Calculated properties

PBEsol predicts that PbSn4S5 [R-3m, No. 166] has a heat of formation of -0.48 eV per atom. OFR2 gives NaBaBO3 [C2/m, No. 12] a calculated E_gap of 4.01 eV. HSE06 predicts that B3AlPSb3 [R3m] has an electronic DOS in a window of about ±0.2 eV centered on the Fermi energy of 0.139 states/eV per atom. PBEsol predicts that ZrNi2B2 [I4/mmm, No. 139] has an electron-phonon resistivity at 300 K of 14.1 μΩ cm. TASK gives MgSnN2 (magnesium tin nitride) [Pna21, No. 33] a calculated E_gap of 2.27 eV. In the lab, MgSnN2 (alloy, Fm-3m) shows a band gap of 2.3 eV. HSE12s predicts that BaY [Pmmn, No. 59] has an electronic DOS in a window of about ±0.2 eV centered on the Fermi energy of 1.292 states/eV per atom and a mean Fermi velocity ⟨vF⟩ of 2.428 10⁵ m/s. PBEsol gives PtPd3 [Cmmm, No. 65] an electronic DOS in a window of about ±0.2 eV centered on the Fermi energy of 2.007 states/eV per atom, a mean Fermi velocity ⟨vF⟩ of 2.724 10⁵ m/s, a GH of 62.17 GPa, a Hill-averaged Young's modulus of 170.9 GPa, a ν (Hill average) of 0.375 and a longitudinal sound velocity vl (polycrystalline) of 4.609 km s⁻¹. r2SCAN+D3(BJ) predicts that Ta4Te5Se3 [Cm, No. 8] has a D_calc of 8.702 g/cm^3, an average nearest-neighbor distance of 2.670 Å, a lattice parameter a of 12.47 Å, a b of 7.210 Å, a lattice constant c of 6.786 Å and a β (conventional cell) of 91.55 degrees. optB88-vdW gives Y2PdAg [P4/mmm] a volume of 22.7 Å^3/atom. PBEsol gives Nb3Cr [P4/mmm, No. 123] an electronic DOS in a window of about ±0.2 eV centered on the Fermi energy of 1.109 states/eV per atom, a mean Fermi velocity ⟨vF⟩ of 4.636 10⁵ m/s, a GH of 35.01 GPa, a Hill-averaged Young's modulus of 99.14 GPa, an elastic stiffness constant C11 of 294.0 GPa and an elastic stiffness constant C12 of 161.8 GPa. optB88-vdW predicts that ZrSe2 (zirconium(IV) selenide) [R-3m, No. 166] has a volume of 26.5 Å^3/atom. r²SCAN gives In5AlP4Sb2 [P3m1, No. 156] (-1.5% strain applied along the [1-100] axis) a strain-induced change in total energy of 1.214 meV per atom and an applied uniaxial stress (σ > 0 for tension) of -1.073 GPa.